Simulation summary

Compound & Space group & Case & Method & Remark & Result & experiment \\
\hline
MgLa₃N & Pmmm & - & SevenNet-0 (machine-learned potential) & - & G_VRH 10.77 GPa; Young's modulus (Voigt–Reuss–Hill average) 29.49 GPa; Poisson's ratio (Voigt–Reuss–Hill average) 0.370; longitudinal sound speed in the polycrystalline material 3.110 km s⁻¹; speed of sound (shear waves, polycrystal) 1.414 km s⁻¹; Debye temperature from elastic wave velocities 156.2 K & - \\
ordered CrTa₀.₅Nb₀.₅C₂ & R3m & R3m configuration, 30% heteroatomic pairs & PET-OMat-S (machine-learned potential) & - & G_VRH 149.3 GPa; Young's modulus (Voigt–Reuss–Hill average) 370.6 GPa; ω_max(Γ) of the simulation cell 653.9 cm⁻¹; total energy with respect to the R3̄m configuration with 40% unlike-atom pairs -2.011 meV per atom; Poisson's ratio (Voigt–Reuss–Hill average) 0.241; longitudinal sound speed in the polycrystalline material 7.056 km s⁻¹ & - \\
In₂YAl₂N₅ & I4̄m2 & - & r2SCAN+rVV10 & - & calculated energy band gap 1.27 eV & - \\
Pt₁₆BiAs & C2/m & - & PBEsol & without LO-TO splitting & highest Γ-point phonon frequency 183 cm⁻¹ & - \\
Mn₃Si & Pm3̄m & fixed Mn₃Ge cell & r²SCAN & - & total magnetic moment per atom 2.34 μB per atom & - \\
KAgC₂N₂ & R3̄m & ε = -3% along [11̄00], all other strain components zero & HSE06+BSE & - & ground-state direct-exciton binding energy 1.563 eV; energy of the first bright exciton 3.090 eV; n at 589 nm including e–h interaction 1.833 & unstrained KAgC2N2 (P-31c): refractive index 1.625 (single crystal, at 589 nm, along c, 298 K) \\
NaWF₆ & Fm3̄m & - & r²SCAN & doubtful: the average over energy may be far from the value at the Fermi level itself, and can even change the other way & mean density of states in a window of roughly ±0.2 eV centred on E_F 1.852 states/eV per atom & - \\
LuInCl₆ & C2/c & - & HSE06+D3(BJ) & - & calculated minimum direct energy gap 5.021 eV & - \\
TaRu₂P₂ & P3̄m1 & - & SevenNet-l3i5 (machine-learned potential) & - & cell volume per atom 15.3 Å^3/atom & - \\
TlUF₆ & R3̄ & - & LDA & - & maximum spin magnetic moment on a single atom 0.930 μ_B & - \\
In4Cd3 & R-3m & - & r²SCAN & - & calculated energy band gap 0.00 eV & - \\
wurtzite InSb & P6₃mc & -2.4% uniaxial deformation along [0001] & PET-MAD-S 1.6 (machine-learned potential) & - & cell volume per atom 34.5 Å^3/atom & unstrained InSb (F-43m): volume 33.85 Å³/atom (diffraction) \\